Formula & Symmetry & Case & Method & Remark & Result & experimental value \\
\hline
Al4SbAs3 & P-42m & neutral Al-on-As antisite (site 2 of 2), under +1.5% of biaxial strain in the (001) plane, 64-atom cell & HSE & doubtful & total magnetization of the cell 2 Bohr magnetons & - \\
SnZr$_2$Hf$_3$O$_2$ & C2 & - & MACE-MPA-0 (machine-learned potential) & doubtful: the cell and its end members may not have kept one structure & Hf$_3$Zr$_3$O$_2$–Hf$_3$Sn$_3$O$_2$ mixing energy (P321 endmembers as reference) 25.34 meV atom⁻¹ & - \\
ZrCeO$_2$S$_2$ & R3m & - & PBE+D3(BJ) & without LO-TO splitting & ω$_{max}$(Γ) 495 1/cm & - \\
Al$_4$Y$_3$LaO$_{12}$ & Im$\bar{3}$m & - & LDA & - & average electron effective mass 0.48 m0 & - \\
M'-yttrium orthotantalate & - & - & r²SCAN & - & mean atomic volume 12 Å^3/atom & volume 12.21 Å³/atom (diffraction) \\
CrN & P-6m2 & (11-20) surface, 5.4 Å film & GGA-PBE & - & work function 4.6 eV & - \\
Si5PC2 & Cm & close pair & GFN1-xTB (tight binding) & - & mean density of states in a window of roughly ±0.4 eV centred on E$_F$ 0.096 states/eV per atom; energy of the pair relative to the two isolated defects -1.274 eV & - \\
Ga$_3$PAsSb & Imm2 & neutral P on the Sb site (PSb), supercell size: 30 atoms & PBE0@PBE & - & calculated maximum gap around the Fermi energy 1.720 eV; calculated energy gap between occupied and unoccupied states 1.720 eV & - \\
ordered In$_{0.5}$Ga$_{0.375}$Al$_{0.125}$N & P3m1 & Sn substituting for In (SnIn) (site 2 of 4), 1 out of 12 & r²SCAN & - & substitutional energy 0.7 eV & - \\
NbHf$_2$TiO$_8$ & C2/m & - & LDA & - & cell parameter a 9.460 angstrom; length of lattice vector b 6.167 angstrom; c 4.731 angstrom & - \\
Si$_2$CGe & Cm & neutral Si vacancy defect (VSi) (site 6 of 6), supercell size: 24 atoms & GGA-PBEsol & - & largest displacement of a host atom 0.554 angstrom & - \\
ordered GeS$_{0.25}$Se$_{0.25}$Te$_{0.5}$ & Pm & neutral Te on the Se site (TeSe), 32-atom supercell, -1.5% in-plane biaxial strain, (010)-oriented in the ordered crystal's frame, pure-element reservoirs & GGA-PBEsol & - & ΔE$_f$ 0.4 eV & - \\
Ag (metallic silver) & C2/m & neutral lattice vacancy (VAg) (site 2 of 2), vs. pure elements, 27 atoms/cell & LAK & doubtful: it includes the strain energy of another functional's geometry & ΔE$_f$ 0.2 eV & - \\
hexagonal zinc(II) sulfide & - & - & HSE & - & calculated maximum gap around the Fermi energy 3.442 eV; calculated energy gap between occupied and unoccupied states 3.442 eV & band gap 3.91 eV (2H, 2 K, gap at Gamma) \\
ordered MoSSe$_{0.5}$Te$_{0.5}$ & P3m1 & neutral Se vacancy defect (VSe), supercell size: 24 atoms & PBE+D3(BJ) & doubtful & total magnetization of the cell 0.124 Bohr magnetons; largest single-site spin moment (m$_{max}$) 0.039 Bohr magnetons & - \\
BiSb$_3$Te$_6$ & Cm & sheet, thickness 1 layer & LDA & doubtful & E$_{vac}$ − E$_{VBM}$ 4.4 eV & - \\
ordered TaWSe$_{2.5}$Te$_{1.5}$ & P3m1 & - & r²SCAN+rVV10 & doubtful & mean density of states in a window of roughly ±0.4 eV centred on E$_F$ 0.422 states/eV per atom & - \\
BeO & P42/mnm & (001) surface, 9.4 Å film & HSEsol & - & E$_{vac}$ − E$_{VBM}$ 8.3 eV & - \\
In$_7$PAs$_6$ & R3 & Zn substituting for In (ZnIn) (site 1 of 3), 1 out of 14 & vdW-DF-cx & doubtful: it includes the strain energy of another functional's geometry & substitutional energy 0.5 eV & - \\
tetragonal tungstic oxide & P4/nmm & Nb substituting for W (NbW), (001)-oriented, in-plane biaxial strain of -1%, 1 of 8 sites doped & GGA-PBE & - & calculated maximum gap around the Fermi energy 0.896 eV; calculated energy gap between occupied and unoccupied states 0.000 eV & undoped WO3 (monoclinic, P21/c): band gap 2.8 eV \\
NbTi$_4$Zr$_3$N$_8$ & Pm & S substituting for N (SN) (site 3 of 8), doped with 12.5% sulfur & GGA-PBEsol & - & mean density of states in a window of roughly ±0.4 eV centred on E$_F$ 0.374 states/eV per atom & - \\
Zn2SSe & R3m & neutral Zn vacancy (next to 3 S and 1 Se), 28-atom cell, from the pure elements & GGA-PBEsol & - & ΔE$_f$ 3.6 eV & - \\
HfTiO4 & I-4m2 & - & HSE03 & - & calculated E$_{gap}$ 3.4 eV & HfTiO4 (orthorhombic, Pbcn): optical gap 3.42 eV (nanostructure, nanocrystalline sputtered film, allowed indirect transition, optical transmission) \\
Nb$_2$TaSrC$_6$ & Cm & - & rSCAN & - & mean density of states in a window of roughly ±0.4 eV centred on E$_F$ 0.346 states/eV per atom & - \\